Formula & Space group & Theory & Volume [Å³/atom] & measured \\
\hline
La$_{3}$AuSi$_{3}$ & Imm2 & r2SCAN & 25 & - \\
Hf$_{2}$TaVGe$_{2}$ & Immm & r2SCAN & 17 & - \\
BaPdAuIn$_{2}$ & P4/nmm & r2SCAN & 26 & - \\
ZrPd$_{5}$Al$_{4}$ & P4/mmm & r2SCAN & 15 & - \\
Ba2Pt3CuSi4 & P-4m2 & r2SCAN & 20 & - \\
BiZnF$_{5}$ & C2/c & r2SCAN & 15 & - \\
LaSc$_{2}$Rh & P4/mmm & r2SCAN & 23 & - \\
Bi2NpO6 & Pnnm & r2SCAN+U & 17 & - \\
MgPd12Ga3 & P4/mmm & r2SCAN & 15 & - \\
VNi$_{2}$Ir$_{2}$ & C2/m & r2SCAN & 12 & - \\
BaMn$_{2}$CmO$_{6}$ & P4/mmm & r2SCAN+U & 12 & - \\
BaCaMnS3 & Cmcm & r2SCAN+rVV10 & 25 & - \\
Nb$_{2}$NiIr & P4/mmm & r2SCAN & 15 & - \\
YTi$_{2}$Rh$_{4}$Al & R$\bar{3}$m & r2SCAN & 16 & - \\
LaTiO$_{3}$ & R$\bar{3}$c & r2SCAN+U & 13 & LaTiO3 (Pm-3m): volume 12.05 Å³/atom (diffraction) \\
Cs$_{6}$At$_{2}$Br$_{3}$ & C2/m & r2SCAN+rVV10 & 57 & - \\
Fr2SnO3 & Cmcm & r2SCAN & 23 & - \\
BaAg$_{3}$Al & Cmcm & r2SCAN & 23 & - \\
CsCmTe$_{2}$ & R$\bar{3}$m & r2SCAN+rVV10 & 40 & - \\
Ca$_{3}$InGa$_{2}$ & P4/mmm & r2SCAN & 26 & - \\
Sr$_{2}$RhPd$_{3}$Bi$_{4}$ & P$\bar{4}$m2 & r2SCAN+rVV10 & 25 & - \\
Y$_{3}$CuGa$_{12}$ & P4/mmm & r2SCAN & 18 & - \\
LaNiRhGe2 & P4/nmm & r2SCAN & 18 & - \\
La$_{2}$W$_{3}$Si$_{4}$ & P2$_{1}$/c & r2SCAN & 18 & - \\
IBr$_{3}$Cl$_{2}$ & C2/c & r2SCAN+rVV10 & 32 & - \\
Tl$_{2}$Cr$_{2}$VSe$_{6}$ & C2/m & r2SCAN & 24 & - \\
Rb2DyBiSe4 & P2/m & r2SCAN+rVV10 & 31 & - \\
Fe$_{2}$NiInN & P4/mmm & r2SCAN & 12 & - \\
CaRh$_{3}$GeSi & P$\bar{6}$m2 & r2SCAN & 17 & - \\
Sc3Co2Si3 & Cmcm & r2SCAN & 16 & - \\
K$_{3}$NpV$_{2}$Se$_{6}$ & C2/m & r2SCAN+rVV10 & 25 & - \\
Y$_{4}$PtTe$_{2}$S & P2/m & r2SCAN+rVV10 & 26 & - \\